Calculated properties

When Ba2PI (R-3m) is calculated with HSEsol, the ΔHf is -1.63 eV/atom.

When Cu3S2 (R-3m) is calculated with the learned potential PET-MAD, at its own relaxed structure and not DFT's, the equilibrium volume predicted by a machine-learned interatomic potential is 18.76 Å^3/atom, the MLIP formation energy (MLIP-relaxed structures) is -0.205 eV/atom and the formation energy with respect to competing phases, with relaxations and energies from the same ML interatomic potential is 54 meV per atom.

When manganese dioxide (Pnma) is calculated with r²SCAN+U, the atomic volume is 9.4 Å^3/atom. In experiments on MnO2 (P42/mnm), the volume is 9.25 Å³/atom (diffraction).

We ran DFT (r2SCAN) on Ga5Co6Ge2 (R-3m) and found that its net magnetic moment μ is 0.00 Bohr magnetons per atom.

When uranyl chloride (Pnma) is calculated with r²SCAN+rVV10, the K0 is 33 GPa.

When ThI2Cl2 (I4122) is calculated with DFT-PBE, the net magnetic moment μ is 0.00 Bohr magnetons per atom.

When SnAg2Te3 (Cc) is calculated with r²SCAN+rVV10, the ΔHf is -0.12 eV/atom.

We ran DFT-PBE on LaRh (Cmcm) and found that its calculated density is 8.39 g/cm^3, its formation energy with respect to competing phases is -35 meV per atom, its E_coh is 5.69 eV/atom and its electronic DOS g(EF) is 0.39 per eV per atom.

When Be3H4ClF (P1) is calculated with HSE06, of the electrons alone, at long wavelengths, the optical refractive index is 1.552 and the birefringence Δn is 0.092.

When W3V2Si3C (P63/mcm) is calculated with DFT-PBE, the net magnetic moment μ is 0.00 Bohr magnetons per atom.

When WK4O4Te (Pm) is calculated with hybrid DFT (HSE06), the calculated smallest direct gap is 3.08 eV.

When In2Pt4Ca (I4/mcm) (spin polarisation off) is calculated with DFT (r2SCAN), the calculated density is 12.56 g/cm^3, the E_coh is 4.90 eV/atom and the electronic DOS g(EF) is 0.38 per eV per atom.

We ran DD-RSH-CAM with spin-orbit coupling on CsCaCl3 (Cmcm) and found that its calculated bandgap energy is 8.80 eV.

We ran DFT (r2SCAN) on Re3MoHf2 (R-3m) and found that its ΔHf is -0.35 eV/atom.

When potassium hexafluorotantalate (P42/mcm) is calculated with r²SCAN+rVV10, the calculated density is 4.28 g/cm^3, the formation energy with respect to competing phases is -31 meV per atom and the E_coh is 5.35 eV/atom.

We ran r²SCAN+U on Mn3Cs4F12 (Cmmm) and found that its ΔHf is -3.00 eV/atom.

When ZrScLiO4 (P21) is calculated with DFT (r2SCAN), the atomic volume is 11.9 Å^3/atom.

When K3Pb4O6 (R3) is calculated with DFT (r2SCAN), the calculated density is 5.66 g/cm^3, the formation energy with respect to competing phases is 121 meV per atom, the E_coh is 3.63 eV/atom and the electronic DOS g(EF) is 0.34 per eV per atom.

We ran G₀W₀@r²SCAN on SnZrCl6 (R-3) and found that its calculated minimum direct gap minus fundamental gap from G0W0, excluding exciton binding is 0.11 eV.

When Zn3Mn (P63/mmc) is calculated with DFT (r2SCAN), the ΔHf is -0.10 eV/atom.

When PdZr3 (Pm-3n) is calculated with DFT-PBE, the ΔHf is -0.31 eV/atom.

When AuNaF6 (R-3) is calculated with hybrid DFT (HSE06), the calculated smallest direct gap is 4.68 eV and the calculated density is 4.31 g/cm^3.

When BaSn2O4H2 (P21/m) is calculated with r²SCAN+rVV10, the net magnetic moment μ is 0.00 Bohr magnetons per atom.

When Os2CaSi2 (I4/mmm) is calculated with DFT (r2SCAN), the atomic volume is 17.0 Å^3/atom.

We ran hybrid DFT (HSE06) on HgMg2F6 (Pnma) and found that its calculated bandgap energy is 5.28 eV.

We ran DFT (r2SCAN) on PuCs2F6 (P-3m1) and found that its ΔHf is -3.55 eV/atom.

When indium(II) iodide (Pnna) is calculated with r²SCAN+rVV10, the atomic volume is 42.2 Å^3/atom. When it is measured, the volume is 42.98 Å³/atom (diffraction).

When W2ReBC (Cmcm) is calculated with DFT (r2SCAN), the ΔHf is -0.09 eV/atom.

When Li2CuNiO4 (I-4m2) is calculated with DFT (r2SCAN), the calculated density is 5.06 g/cm^3, the formation energy with respect to competing phases is 62 meV per atom, the E_coh is 4.26 eV/atom and the electronic DOS g(EF) is 0.06 per eV per atom.

We ran DFT (r2SCAN) on YCa2N2 (R3m) and found that its atomic volume is 20.0 Å^3/atom.

We ran DFT-PBE on Nb3Co2Si3 (Cmcm) and found that its calculated bandgap energy is 0.00 eV.

We ran r²SCAN+rVV10 on K3SbO3 (R3m) and found that its calculated density is 3.40 g/cm^3, its formation energy with respect to competing phases is 158 meV per atom and its E_coh is 3.57 eV/atom.